Simulation summary

Within DFT-PBEsol, Sr3ZrHfTiO9 [Amm2] is found to have a mean electron effective mass of 0.63 electron masses.

Mg2SnSiN4 [I-4] was studied in PET-OMAD-S+D3(BJ) (machine-learned potential), where its lowest optical phonon at the zone centre (negative if imaginary) equals 218.3 cm⁻¹.

Within DFT-PBE, CoNi4Si10 [R-3m] (+1.5% uniaxial strain along [0001]) is found to have a volume of 13.4 Å³ per atom.

Within DFT-PBE, MgCuGe2O4 [Pm] (remark: doubtful) is found to have a net magnetic moment of 0.06 μB per atom.

Within PET-OMat-S (machine-learned potential), Cd3Hg3Zn2Se8 [Cmm2] (+0.8% (001) biaxial strain) (remark: without LO-TO splitting) is found to have a highest zone-center phonon frequency of 193 cm⁻¹.

NiAs-type CrSe [P63/mmc] was studied in DFT-PBE (remark: not the ground state), where its lattice constant a equals 3.770 Å, its lattice constant c equals 6.116 Å, its density equals 5.778 g/cm³, its mean distance to the nearest neighbour equals 2.660 Å, its shortest distance from Se to its first shell of neighbours equals 2.660 Å and its longest distance from Se to its first shell of neighbours equals 2.660 Å. Measurements on CrSe (P63/mmc) find a = 3.684, c = 6.019 Å (NiAs type) and a density of 6.1 g/cm³.

Within DFT-PBE, Co3NiSi8 [C2/m] is found to have a volume of 12.9 Å³ per atom.

Within DFT-PBE, Co2NiPt [I4/mmm] is found to have a net magnetic moment of 1.14 μB per atom.

Within MACE-MPA-0 (machine-learned potential), a two-dimensional crystal of MoReS4 (in-plane εxx = εyy = +0.8%) is found to have an energy relative to the unstrained cell of 2.424 meV/atom and a mean in-plane stress, positive in tension of 1.580 N/m.

zinc-blende GaN [F-43m] (at 1.5 GPa) was studied in GFN1-xTB (tight binding), where its volume equals 12.7 Å³ per atom. Measurements on GaN (P63mc) at ambient pressure find a volume of 11.52 Å³/atom (diffraction).

Within PET-OMAD-S (machine-learned potential), B2 AuZn is found to have a bulk modulus of 130 GPa. Experiment gives it a bulk modulus of 131.5 GPa (single crystal, from measured elastic constants).

TaW6 [I4/mmm] (+0.75% biaxial strain in the (001) plane) was studied in DFT-PBE (remark: doubtful), where its density of states within about 0.2 eV of the Fermi level equals 0.356 states/eV per atom.

TiSi2C3 [I-4m2] was studied in LDA (VWN), where its calculated smallest direct gap equals 0.799 eV.

MoGeSi [I4mm] (+0.8% (001) biaxial strain) was studied in DFT (LDA), where its energy relative to the unstrained cell equals 2.379 meV/atom and its mean in-plane stress, positive in tension equals 3.607 GPa.

MgPb3Zn2Te6 [P3m1] (at the lattice parameters of MgCd3Zn2Te6) was studied in DFT (LDA) (remark: doubtful), where its density of states within about 0.4 eV of the Fermi level equals 0.098 states/eV per atom.

WS2 [P63/mmc] (+2% equibiaxial strain in (0001), other strain components zero) was studied in PBE+D3(BJ), where its mean distance to the nearest neighbour equals 2.421 Å, its shortest distance from W to its first shell of neighbours equals 2.421 Å and its longest distance from W to its first shell of neighbours equals 2.421 Å.

VPt2Si3 [Pmc21] was studied in LAK, where its calculated band gap equals 0.00 eV.

Within PBE+D3(BJ)-ATM, tetragonal LaOBiS2 (remark: doubtful) is found to have a hole mass (harmonic mean over directions) of 1.601 m_e.

BiGaS3 [R3c] was studied in PET-OMAD-S (machine-learned potential) (remark: doubtful: the cell is unstable against strain in DFT), where its elastic constant C11 equals 92.57 GPa, its elastic constant C12 equals 72.79 GPa, its elastic constant C13 equals 31.65 GPa, its elastic constant C33 equals 82.70 GPa and its elastic constant C44 equals -0.41 GPa.

Within HSEsol, YScAlN3 [Pm] is found to have a calculated band gap of 1.57 eV.

Within DFT-PBEsol, cubic SrHfO3 [Pm-3m] is found to have a shear modulus (Hill average) of 103.4 GPa, a Young's modulus (Hill average) of 258.7 GPa, an elastic constant C11 of 368.6 GPa, an elastic constant C12 of 74.72 GPa and an elastic constant C44 of 81.52 GPa. Experiment gives SrHfO3 (orthorhombic perovskite, Pnma) a shear modulus of 87.9 GPa (ceramic, 298 K, 91% dense, ultrasonic pulse-echo). Experiment gives SrHfO3 (perovskite, Pnma) a Young's modulus of 220 GPa (polycrystal, 91% dense).

Within DFT (LDA), NaSbTe2 [R-3m] (under uniaxial strain of +2.4% in the [0001] direction) is found to have a mean electron effective mass of 0.13 electron masses.

Al7P6As [R3m] was studied in DFT (LDA), where its lowest optical phonon at the zone centre (negative if imaginary) equals 51.83 cm⁻¹.

Within DFT-PBE, Pb2SnTiO6 [Pmm2] (on the lattice of Ba2SnTiO6) (remark: without LO-TO splitting) is found to have a highest zone-center phonon frequency of 671 cm⁻¹.

Within DFT-PBE, PtFeCo3Ni3 [P4mm] is found to have a formation energy of -0.04 eV per atom.

Within rVV10, MnGa4 [Im-3m] is found to have a calculated band gap of 0.00 eV. In experiments on it, the band gap is 0 eV (a metal, no gap).

Within revPBE, Pb2ZrTiO6 [Imm2] is found to have a calculated band gap of 2.46 eV.

Mg4GeSnO8 [P3m1] was studied in rigid-ion Morse (force field) (remark: without LO-TO splitting), where its highest zone-center phonon frequency equals 880 cm⁻¹.

Within DFT-PBE, CuAu-ordered GaP0.5As0.5 is found to have a calculated band gap of 0.70 eV. In experiments on GaP0.5As0.5 (alloy, F-43m), the band gap is 2.0 eV (300 K).

KVS2 [R3m] was studied in DFT-PBEsol, where its density equals 3.218 g/cm³, its mean distance to the nearest neighbour equals 2.592 Å, its lattice constant a equals 3.594 Å, its lattice constant c equals 21.33 Å and its mean distance from the S site to its 3 nearest neighbours equals 2.444 Å.

ordered In0.25Ga0.75Se [P3m1] (under uniaxial strain of +0.75% in the [11-20] direction) was studied in PBE0@PBE, where its calculated band gap equals 1.84 eV.

Within PET-OMAD-S (machine-learned potential), orthorhombic Ba2SiO4 [Pnma] (under an applied pressure of 1.5 GPa) is found to have a volume of 15.4 Å³ per atom. In the lab, Ba2SiO4 (Pnma) at ambient pressure shows a volume of 15.84 Å³/atom (diffraction).